Calculated properties

PBE+D3 predicts that magnesium aluminum oxide (Mg3Al2O6) (space group R3m, rhombohedral) (at p = 8 GPa) has a volume per atom of 10.2 Å³ per atom. MACE-MPA-0 (machine-learned potential) gives zirconium titanium vanadium silicide (ZrTiV4Si12) (space group P2, monoclinic) a lowest Γ-point phonon frequency excluding acoustic modes (imaginary reported as negative) of 152.2 cm-1. MACE-MPA-0 (machine-learned potential) predicts that barium magnesium cadmium oxide (BaMgCd2O4) (space group P4/mmm, tetragonal) (remark: without LO-TO splitting) has a maximum zone-center phonon frequency (no LO-TO splitting) of 563 cm-1. DFT (PBEsol) gives cadmium zinc oxide (CdZn2O3) (space group Cm, monoclinic) (+2% uniaxial deformation along [010]) a strain energy of 1.265 meV/atom and a uniaxial stress (+ tensile, − compressive) of 1.655 GPa. DFT (PBEsol) gives a sheet of hafnium niobium selenide (HfNbSe4) (uniaxial strain εyy = +1%, y in-plane and ⊥ shortest lattice vector) a density of electronic states g(E) within roughly 0.2 eV on either side of the Fermi level of 0.429 states/eV per atom, a strain energy of 0.610 meV/atom and a uniaxial stress (tension positive) of 0.676 N/m. PET-MAD-S 1.6 (machine-learned potential) gives hafnium mononitride (space group Fm-3m, cubic) (at the lattice parameters of TiN) a vL (polycrystal) of 7.012 km/s, a transverse elastic wave velocity in the polycrystal of 3.501 km/s and a Debye temperature from elastic constants of 551.3 K. In experiments on unstrained HfN (B1, Fm-3m), the Debye temperature is 421 K (calorimetric, computed per mole of metal atoms only, low-temperature specific heat). DFT (PBEsol) predicts that indium aluminum gallium oxide (In2AlGaO6) (space group Cm, monoclinic) (under biaxial strain of +1.5% in the (001) plane) has a d_max from O to its first coordination shell of 1.877 Å and an εzz (z normal to the (001) plane) of -0.957 %. DFT (PBE) gives a sheet of InBr3 (remark: doubtful) a directional harmonic mean hole mass ⟨1/mh*⟩⁻¹ of 1.132 m_e. PET-OMat-S (machine-learned potential) gives zinc blende gallium(III) phosphide (remark: without LO-TO splitting) a maximum zone-center phonon frequency (no LO-TO splitting) of 345 cm-1. In experiments on it, the highest zone-centre phonon is 366 cm⁻¹ (300 K, infrared reflectivity). CHGNet 0.3.0 (machine-learned potential) gives barium bismuth niobium oxide (Ba2BiNbO6) (space group P4/mmm, tetragonal) a single-crystal elastic constant C44 of 17.68 GPa, a νH of 0.358, a vL (polycrystal) of 4.914 km/s, a transverse elastic wave velocity in the polycrystal of 2.309 km/s and a Debye temperature from elastic constants of 304.3 K. DFT (PBEsol) gives indium(I) bromide (space group Cmcm, orthorhombic) a volume per atom of 30.3 Å³ per atom. Experiment gives InBr (Cmcm) a volume of 32.67 Å³/atom (diffraction). r2SCAN meta-GGA predicts that PtNF (space group P3m1) (at 2 GPa) has a calculated minimum direct energy gap of 1.724 eV. DFT-LDA gives Ge2Ga2S5 (space group P-3m1) a volume per atom of 18.2 Å³ per atom. PBE+D3(BJ) predicts that magnesium zinc oxide (Mg4ZnO5) (space group I4/m, tetragonal) has a volume per atom of 9.7 Å³ per atom. rev-vdW-DF2 predicts that Sn2Ge2Se3Te (space group Pm, monoclinic) (+1.5% biaxial strain parallel to (001), zero out-of-plane strain) has a calculated minimum direct energy gap of 0.568 eV. LAK gives C14 Mn2Ta (remark: doubtful) a largest local spin magnetic moment μ_spin of 1.943 Bohr magnetons. HSE06@PBE predicts that indium gallium phosphide (InGaP2) (space group Pmn2_1, orthorhombic) (shear strain of +3% between the [001] and [100] directions) has a calculated Eg of 1.70 eV. As measured, InGaP2 (phase not stated) has a band gap of 1.83 eV (p-type layer in tandem cell). PBEsol+U gives chalcopyrite zinc silicon arsenide (space group I-42d, tetragonal) (under biaxial strain of -2% in the (100) plane) a directional harmonic mean hole mass ⟨1/mh*⟩⁻¹ of 0.171 m_e, a strain energy of 6.711 meV/atom and an average in-plane stress (tensile positive) of -2.538 GPa. DFT (PBEsol) predicts that InAl5 intermetallic (space group C2/m, monoclinic) (+1.5% uniaxial deformation along [001]) has a calculated Eg of 0.00 eV. PBE+D3(BJ) gives HfZrTa2S8 (space group P2/m) (-1% uniaxial strain along [010]) a lattice parameter a of 6.021 Å, a b lattice parameter of 3.412 Å, a c of 11.51 Å, a mass density of 6.236 g/cc, a mean distance to the closest neighbouring atom of 2.480 Å and a distance from sulfur to the closest atom in its first coordination shell of 2.466 Å. PET-OMAD-S (machine-learned potential) predicts that CsCl-type ruthenium aluminide (remark: without LO-TO splitting) has a maximum zone-center phonon frequency (no LO-TO splitting) of 317 cm-1. DFT (PBE) gives silver lithium tantalum oxide (AgLiTa2O6) (space group Cmmm, orthorhombic) an electron effective mass m* of 0.43 m_e. DFT (PBE) predicts that indium scandium oxide (InSc3O6) (space group R3, rhombohedral) (under biaxial strain of +2% in the (0001) plane) has a strain energy of 9.635 meV/atom and an average in-plane stress (tensile positive) of 6.414 GPa. DFT-LDA predicts that CoCuAl3 intermetallic (space group P3m1, trigonal) has a density of electronic states g(E) within roughly 0.2 eV on either side of the Fermi level of 0.278 states/eV per atom. MACE-MPA-0 (machine-learned potential) predicts that Ga5AlAs5Sb (space group P3m1) has a ΔHf of -0.32 eV per atom. PBE+D3(BJ) predicts that sulphur (space group P3_221, trigonal) (+1.5% uniaxial deformation along [1-100]) has a strain energy of -0.036 meV/atom and a uniaxial stress (+ tensile, − compressive) of 0.130 GPa. r2SCAN meta-GGA gives lithium gold chloride (LiAuCl2) (space group R-3m, rhombohedral) a directional harmonic mean hole mass ⟨1/mh*⟩⁻¹ of 0.969 m_e. r2SCAN meta-GGA gives a sheet of tungsten molybdenum telluride (W3MoTe8) an electron affinity χ of 3.80 eV. GLLB-SC predicts that rock salt strontium selenide (space group Fm-3m, cubic) (under biaxial strain of +3% in the (001) plane) (remark: doubtful) has an electron effective mass m* of 0.43 m_e. DFT (PBE) predicts that cubic perovskite STO has a calculated minimum direct energy gap of 2.206 eV. Experiment gives it a smallest direct gap of 3.77 eV (cubic perovskite, single crystal, 300 K, spectroscopic ellipsometry). rev-vdW-DF2 predicts that trigonal GST-147 (under biaxial strain of -1% in the (0001) plane) has an εzz (z normal to the (0001) plane) of 1.079 %. DFT (PBE) predicts that Hf2ZrMoN4 (space group P3m1) (+2.4% uniaxial strain along [11-20]) has a calculated Eg of 0.00 eV.